Calculated properties

According to DFT-r2SCAN, the manganese orthosilicate (111) surface in Fddd has a surface energy of 0.72 J/m².

According to DFT-r2SCAN, Ba3ScInN4 in C2/c has a volume of 24.3 Å³ per atom.

At the r²SCAN+rVV10 level, Mg3(PO4)2·8H2O in C2/m shows a calculated band gap of 5.82 eV.

At the r²SCAN+U level, Mo3Ni2O8 in P6_3mc shows a shear modulus of 63 GPa and a Young's modulus of 170 GPa.

According to DFT-HSE06, Rb2CsAs in Fm-3m has a calculated least direct gap of 1.45 eV.

At the r²SCAN+rVV10 level, Ta2CuSe5 in P2_1/m (non-spin-polarized) shows a volume of 22.0 Å³ per atom.

According to r²SCAN+U, manganese(II) oxide in R-3m has an energy of formation of -1.93 eV per atom. Measurements on MnO (Fm-3m) find a formation enthalpy of -385.2 kJ/mol (powder, tabulated thermochemical value).

According to r²SCAN+U, Tc3CrCu3YO12 in R-3 has a gain of a non-collinear order over the lowest collinear one of 11.7 meV per magnetic atom, a gain of a non-collinear order with the crystal held of 8.2 meV per magnetic atom, a gain of a non-coplanar order over the lowest flat or collinear one of 0.0 meV per magnetic atom, a gain of the lowest order found, collinear or not, over the try's own of 11.7 meV per magnetic atom, an angle between the nearest spins that lie on no one line of 125 ° and a net moment per magnetic atom with spins free to turn of 0.49 μB.

At the r²SCAN+U level, Ga2PbBaO5 in P2 (non-spin-polarized) shows a volume of 15.2 Å³ per atom.

At the DFT-r2SCAN level, Zn2Sr2SiN4 in P2_1/c shows an energy of formation of -0.80 eV per atom.

At the DFT-r2SCAN level, Co3Mn3Si2 in Pn-3m shows a volume of 11.0 Å³ per atom.

At the DFT-r2SCAN level, the GaTi3B8 (21-31) surface in P6/mmm shows a surface energy of 2.44 J/m².

According to r²SCAN+U, RuNiLiO4 in Imma has a density of 5.15 g/cm³, an energy above competing phases of 15 meV/atom and a states at Fermi level of 0.07 per eV per atom.

At the DFT-r2SCAN level, Zn4CO in P1 shows a density of 6.02 g/cm³, an energy above competing phases of 85 meV/atom, a cohesive energy of 3.18 eV/atom and a states at Fermi level of 0.12 per eV per atom.

At the r²SCAN+rVV10 level, VScCoS4 in P4_122 shows a volume of 18.2 Å³ per atom.

At the DFT-HSE06 level, ZrMn2O6 in P4_2/mnm shows a calculated least direct gap of 2.02 eV.